compound & space group & system & method & remark & result & lab value \\
\hline
hexagonal AlY$_{4}$N$_{3}$ & P6$_{3}$/mmc, no. 194 & - & r2SCAN+rVV10 & - & atomic volume 17.4 A^3/atom & - \\
orthorhombic NiZn$_{2}$O$_{4}$ & Cmmm, no. 65 & - & HSE & - & theoretical E$_{g}$ 0.00 eV & - \\
trigonal Pb$_{2}$Pd$_{2}$Mg & P-3m1, no. 164 & - & r²SCAN & - & atomic volume 21.6 A^3/atom & - \\
tetragonal ZrBaN$_{2}$ & P4/nmm, no. 129 & - & HSE & - & theoretical E$_{g}$ 2.07 eV & band gap = 1.97 eV (polycrystal, optical absorption edge) \\
MoB2O6 & P2/c & - & r²SCAN & - & calculated density 3.39 g cm⁻³; ΔE vs. competing phases 49 meV per atom; cohesive energy per atom 6.18 eV per atom & - \\
orthorhombic MgYO & Cmce, no. 64 & - & r²SCAN & - & atomic volume 21.0 A^3/atom & - \\
triclinic Dy$_{2}$Ge$_{3}$O$_{9}$ & P-1, no. 2 & - & r²SCAN & 4f moments left out & net magnetization 0.00 Bohr magnetons per atom & - \\
tetragonal CuLa$_{3}$O$_{3}$Se$_{2}$ & P4/nmm, no. 129 & - & r²SCAN & - & enthalpy of formation -2.87 eV per atom & - \\
tetragonal NpLuO$_{4}$ & I4$_{1}$/amd, no. 141 & - & HSE & - & atomic volume 12.2 A^3/atom & - \\
triclinic Be$_{2}$Zn$_{2}$CdS$_{5}$ & P1, no. 1 & - & r2SCAN+rVV10 & - & atomic volume 18.1 A^3/atom & - \\
SrCa2Te2I2 & R-3m & (0001) surface & r²SCAN & - & specific surface energy 0.02 J m⁻² & - \\
tetragonal TaIr$_{2}$O$_{6}$ & P4$_{2}$/mnm, no. 136 & - & r²SCAN & - & highest magnetic moment on any atom 0.22 μ_B; magnetization 0.11 T; magnitude of the spin polarisation P at the Fermi energy 6 %; min(E$_{non}$-FM) − E$_{FM}$ 13 meV per magnetic atom & - \\
hexagonal Ti$_{2}$KO$_{2}$N & P6$_{3}$/mmc, no. 194 & (0001) face & r²SCAN & - & specific surface energy 0.48 J m⁻² & - \\
HoRh2P2 & I4/mmm & interstitial H & r²SCAN & 4f moments left out & binding energy of a single interstitial H atom -1.30 eV; effective volume of one added hydrogen atom 4.2 Å^3; change in total magnetization of the cell upon insertion of one H atom 0.00 μ_B & - \\
hexagonal Ca$_{4}$Li$_{4}$Sb$_{3}$As & P-62m, no. 189 & - & r2SCAN+rVV10 & - & calculated density 3.63 g cm⁻³; ΔE vs. competing phases 29 meV per atom; cohesive energy per atom 3.35 eV per atom & - \\
orthorhombic Mg$_{3}$TeSe$_{2}$ & Cmcm, no. 63 & - & r2SCAN+rVV10 & - & enthalpy of formation -1.28 eV per atom & - \\